First-principles data

* rutile HfO2 in P42/mnm: SCAN+rVV10 volume per atom 12.2 Å3/atom [experimental value: HfO2 (P21/c): volume = 11.53 Å³/atom (diffraction)]
* Mg2Zn3SSe4 in R3m, rhombohedral, biaxial ε∥ = -1.6%, (10-10) plane: PET-OMat-S (machine-learned potential) E_strained − E_unstrained 3.617 meV per atom, average in-plane stress (tensile positive) -1.511 GPa
* Zr2Pt3In2 in R-3m, rhombohedral: SevenNet-l3i5 (machine-learned potential) bulk elastic modulus 120 GPa
* NiGa2Se4 in P-42m, tetragonal: WC volume per atom 22.5 Å3/atom
* Ti3Pt2PdIn2Al in Amm2: PBEsol (remark: doubtful: the average over energy may be far from the value at the Fermi level itself, and can even change the other way) density of states N(E) averaged over approximately EF ± 0.2 eV 0.713 states/eV per atom
* MoVC in I-42d, tetragonal: PET-MAD-S 1.6 (machine-learned potential) (remark: without LO-TO splitting) maximum zone-center phonon frequency (no LO-TO splitting) 714 cm^-1
* Zr3Pt2LiZn3 in P-62m, hexagonal, cell parameters taken from Zr3Pt2PdZn3: PBEsol density of states N(E) averaged over approximately EF ± 0.2 eV 0.582 states/eV per atom
* La2Sc4In3Ga3 in I4/mmm, tetragonal: r²SCAN density of states N(E) averaged over approximately EF ± 0.4 eV 0.624 states/eV per atom, max. Γ phonon freq. (computed cell) 232.2 cm^-1, formation energy referenced to the P4/mmm phases of LaSc2In3 and LaSc2Ga3 30.26 meV per atom
* TaNb3Ru2 in Amm2: r²SCAN density of states N(E) averaged over approximately EF ± 0.4 eV 0.825 states/eV per atom, max. Γ phonon freq. (computed cell) 251.1 cm^-1, formation energy referenced to the I4/mmm phases of Ta2Ru and Nb2Ru -1.468 meV per atom
* BaLaIr in P3m1, trigonal: SOGGA ΔEf -0.26 eV atom⁻¹
* HgGa4P4Se in R3m, rhombohedral: LDA (remark: doubtful: it includes the strain energy of another functional's geometry) ΔEf -0.35 eV atom⁻¹
* SrCa5O6 in C2/m, monoclinic: PBEsol (remark: doubtful) effective mass of electrons 0.54 m_0